Formula & Space group & System & expt. & Theory & Cell volume per atom [Å3/atom] \\
\hline
Ga$_{3}$InN$_{4}$ & R$\bar{3}$m, rhombohedral & at a pressure of 20 GPa & - & PET-OMat-S+D3(BJ) (machine-learned potential) & 9.5 \\
WMo₂ReS₈ & P3m1 & +3.6% biaxial strain in the (0001) plane & - & PBE+D3(BJ) & 18.2 \\
Cd$_{3}$SnS$_{2}$Te$_{2}$ & P4/mmm, tetragonal & at a pressure of 0.5 GPa & - & r²SCAN & 25.3 \\
WS2 & P63/mmc & -3% biaxial strain in the (0001) plane & unstrained WS2 (P63/mmc): volume 17.68 Å³/atom (diffraction) & PBE+D3(BJ) & 16.6 \\
MnGa$_{4}$ & Im$\bar{3}$m, cubic & -3% uniaxial strain parallel to [110] & - & CHGNet 0.3.0 (machine-learned potential) & 17.7 \\
rock-salt HfC & Fm-3m & +1.5% biaxial strain in the (110) plane & - & GGA-PBE & 12.9 \\
Bi$_{4}$Te$_{2}$Se & R$\bar{3}$m, rhombohedral & -0.8% uniaxial strain parallel to [1$\bar{1}$00] & - & GFN1-xTB (tight binding) & 29.9 \\
InBN$_{2}$ & P3m1, trigonal & - & - & PW91 & 10.9 \\
TaGa$_{2}$ & P6/mmm, hexagonal & - & - & PET-OMAD-S (machine-learned potential) & 15.7 \\
beta-carborundum & - & (001) biaxial strain, ε = +0.5% & unstrained SiC (F-43m): volume 10.35 Å³/atom (diffraction) & GGA-PBEsol & 10.4 \\
VGe$_{2}$Sb & R3m, rhombohedral & - & - & GGA-PBE & 20.4 \\
Ti4CrN5 & R-3m & - & - & MACE-MPA-0 (machine-learned potential) & 9.3 \\
HfO2 & P42/nmc & at 20 GPa & HfO2 (P21/c) at ambient pressure: volume 11.53 Å³/atom (diffraction) & MACE-MPA-0+D3(BJ) (machine-learned potential) & 10.0 \\
MgSnO$_{2}$ & I4mm, tetragonal & - & - & LDA & 16.9 \\
NaMnVF$_{6}$ & P4$_{2}$nm, tetragonal & (001) biaxial strain, ε = -0.5% & - & GGA-PBEsol & 12.7 \\
W$_{2}$CrOsO$_{12}$ & Imm2, orthorhombic & - & - & GGA-PBEsol & 13.2 \\